Computed values

Task: estimate the DFT (PBE) result for CMn3Sn (Pm-3m) (+2% biaxial strain in the (001) plane).
Answer: magnetic moment per atom 0.67 μB per atom
In the lab, unstrained CMn3Sn (cubic antiperovskite, Pm-3m) shows a saturation moment per atom of 0.234 μB (powder, 5 K, SQUID magnetization).

Task: estimate the DFT (PBE) result for niobium hemicarbide (P-3m1) (remark: doubtful).
Answer: ħω_p (directional average) 2.974 eV and intraband plasma frequency ωp (E ∥ c) 3.098 eV